Q: What does GGA-PBEsol give for NbWCoCu intermetallic (No. 25) (remark: without LO-TO splitting)?
A: The ω_max(Γ) is 266 1/cm.

Q: What does SevenNet-l3i5 (machine-learned potential) give for ordered Hf0.5ZrTi0.5N (No. 6) (remark: without LO-TO splitting)?
A: The ω_max(Γ) is 489 1/cm.

Task: estimate the rVV10 result for SiS2 (silicon(IV) sulfide) (No. 14) (remark: without LO-TO splitting).
Answer: ω_max(Γ) 598 1/cm
In the lab, SiS2 (bulk chain structure of edge-sharing tetrahedra, Ibam) shows a highest zone-centre phonon of 630 cm⁻¹ (Raman).

Q: What does PET-MAD-S 1.6 (machine-learned potential) give for the calcium technetium fluoride CaTcF6 (No. 225) (remark: without LO-TO splitting)?
A: The ω_max(Γ) is 630 1/cm.